Simulation summary

In experiments on GaInO3 (β-Ga2O3 type, C2/m), the band gap is 3.3 eV (approximate). HSE predicts that hexagonal GaInO3 (space group P63/mmc) has a calculated lowest direct band-gap energy E$_{dir}$ of 3.462 eV.

optB88-vdW predicts that Ga$_{4}$AlN$_{5}$ (space group R3m) has a ΔH$_{f}$ of -0.83 eV/atom.

Experimentally, Sc (Fm-3m) has a volume of 23.41 Å³/atom (diffraction). GGA-PBEsol predicts that Sc (space group Fm-3m) has a mean atomic volume of 23.6 A^3/atom.

As measured, GaP (P63mc) has a band gap of 2.19 eV (nanostructure, film, 10 K, photoluminescence excitation). GGA-PBEsol gives wurtzite gallium phosphide a calculated band gap of 1.29 eV.

LDA gives Sn2CGe (space group P-6m2) a mean density of states in a window of roughly ±0.2 eV centred on E$_{F}$ of 0.660 states/eV per atom, an elastic tensor component C$_{11}$ of 56.56 GPa, an elastic tensor component C$_{12}$ of 123.5 GPa, an elastic tensor component C$_{13}$ of 52.49 GPa, an elastic tensor component C$_{33}$ of 128.9 GPa and an elastic tensor component C$_{44}$ of -5.09 GPa.

Experimentally, Ni (Fm-3m) has a bulk modulus of 186 GPa (300 K). LDA gives Ni (nickel) (space group Fm-3m) a bulk elastic modulus of 259 GPa.

GGA-PBE predicts that NaCl-type yttrium arsenide (on the lattice of YP) has a mean density of states in a window of roughly ±0.2 eV centred on E$_{F}$ of 0.116 states/eV per atom, a direction-averaged ω$_{p}$ of 2.680 eV and a ρ$_{0λ}$ averaged over transport directions of 51.70 10⁻¹⁶ Ω m².

PET-MAD-S 1.6+D3(BJ) (machine-learned potential) gives GaTaAs2Br2 (space group Pm) (at 1.5 GPa) a mean atomic volume of 22.5 A^3/atom.

vdW-DF-cx predicts that Sr$_{2}$RuTiO$_{6}$ (space group P4/mmm) (at 8 GPa) has a mean density of states in a window of roughly ±0.2 eV centred on E$_{F}$ of 0.357 states/eV per atom.

PET-OMAD-S (machine-learned potential) gives Pb$_{2}$Si$_{4}$C$_{3}$Ge$_{3}$ (space group P3m1) (remark: without LO-TO splitting) an ω$_{max}$(Γ) of 737 1/cm.

PBE0 predicts that ScAlN2 (space group P3m1) (on the lattice of GaAlN2) has a calculated band gap of 5.05 eV.

PBE+D3 gives Al$_{6}$PAs$_{4}$Sb (space group R3) (remark: doubtful: it includes the strain energy of another functional's geometry) a ΔH$_{f}$ of -0.43 eV/atom.

HSE06@PBE predicts that NaLaZr$_{2}$O$_{6}$ (space group Pmma) (Pmma order with 33% unlike pairs) has a calculated band gap of 5.58 eV.

PET-OMat-S (machine-learned potential) gives Ag$_{3}$Zn (space group R-3m) a mean atomic volume of 17.2 A^3/atom.

LDA predicts that Li2Cu2TiS4 (space group I-42m) has a calculated lowest direct band-gap energy E$_{dir}$ of 1.504 eV.

r²SCAN gives LiBiI$_{4}$ (space group Imma) an electron effective mass m* of 0.39 m₀.